Q: What does SevenNet-0 (machine-learned potential) give for Ti4TeO3 (space group P-6m2) (remark: without LO-TO splitting)?
A: The ω_max(Γ) is 354 cm^-1.

Task: estimate the DFT (PBE) result for CdSe (space group Fm-3m) (+2.4% uniaxial strain along [111]) (remark: without LO-TO splitting).
Answer: ω_max(Γ) 79 cm^-1
As measured, unstrained CdSe (phase not stated) has a zone-centre TO phonon of 20.9 meV (mode labelled Gamma15).

Task: estimate the SevenNet-l3i5 (machine-learned potential) result for ScYSi2O7 (space group C2) (remark: without LO-TO splitting).
Answer: ω_max(Γ) 1027 cm^-1

Task: estimate the PET-MAD-S 1.6 (machine-learned potential) result for Mg2Cd2HgTe5 (space group R3m) (remark: without LO-TO splitting).
Answer: ω_max(Γ) 278 cm^-1

Task: estimate the GFN1-xTB (tight binding) result for SnCSi6 (space group R3m) (remark: without LO-TO splitting).
Answer: ω_max(Γ) 503 cm^-1

Task: estimate the DFT (PBEsol) result for K2PdC2 (space group P-3m1) (remark: without LO-TO splitting).
Answer: ω_max(Γ) 1828 cm^-1
In experiments on it, the highest zone-centre phonon is 1850 cm⁻¹ (powder, Raman).

Task: estimate the MACE-MPA-0+D3(BJ) (machine-learned potential) result for WMoS2Se2 (space group P-6m2) (remark: without LO-TO splitting).
Answer: ω_max(Γ) 467 cm^-1

Task: estimate the DFT (PBE) result for hcp Cu (space group P63/mmc) (at 6 GPa) (remark: without LO-TO splitting).
Answer: ω_max(Γ) 279 cm^-1

Task: estimate the PET-OMat-S+D3(BJ) (machine-learned potential) result for Janus SnSSe (remark: without LO-TO splitting).
Answer: ω_max(Γ) 308 cm^-1

Q: What does PET-OMat-S (machine-learned potential) give for Ga3Al3As5P (space group P3m1) (remark: without LO-TO splitting)?
A: The ω_max(Γ) is 390 cm^-1.

Q: What does GFN1-xTB (tight binding) give for ordered AlSb0.25As0.75 (space group P-43m) (under biaxial strain of +0.75% in the (001) plane) (remark: without LO-TO splitting)?
A: The ω_max(Γ) is 361 cm^-1.

Task: estimate the DFT (LDA) result for a two-dimensional structure of ordered MoS0.5Se1.5 (strained +2.25% along both in-plane axes) (remark: without LO-TO splitting).
Answer: ω_max(Γ) 411 cm^-1

Task: estimate the DFT (PBEsol) result for Al2Cu (space group P-3m1) (under biaxial strain of +4.5% in the (11-20) plane) (remark: without LO-TO splitting).
Answer: ω_max(Γ) 294 cm^-1

Q: What does SevenNet-0 (machine-learned potential) give for RuIrGeSi (space group Pmn21) (remark: without LO-TO splitting)?
A: The ω_max(Γ) is 321 cm^-1.

Task: estimate the PET-OMat-S (machine-learned potential) result for CoCu (space group P-6m2) (remark: without LO-TO splitting).
Answer: ω_max(Γ) 262 cm^-1

Q: What does rigid-ion Morse (force field) give for ordered Sn0.25Si0.75O2 (space group C2) (remark: without LO-TO splitting)?
A: The ω_max(Γ) is 1057 cm^-1.